DFT results

In₄P₃Sb (space group Amm2, No. 38), ε_biax = -0.75% in the (100) plane | TPSSh | computed band gap: 0.35 eV
LaGeAl (space group P-6m2) | PBEsol | computed band gap: 0.00 eV [measured: LaGeAl (body-centred tetragonal, LaPtSi type, I41md): band gap = 0 eV (metallic, no gap)]
Cd4MgSeTe4 (space group R3m) | r²SCAN | formation energy from the elements: -0.69 eV/atom
ErPtP (space group F-43m) | SOGGA11 | density of states N(E) averaged over approximately EF ± 0.2 eV: 2.468 states/eV per atom | Fermi-surface average of vF: 0.585 10⁵ m/s | spin polarisation of the electronic states near the Fermi level: -93.05 % | single-crystal elastic constant C11: 145.4 GPa | single-crystal elastic constant C12: 76.65 GPa | single-crystal elastic constant C44: -14.90 GPa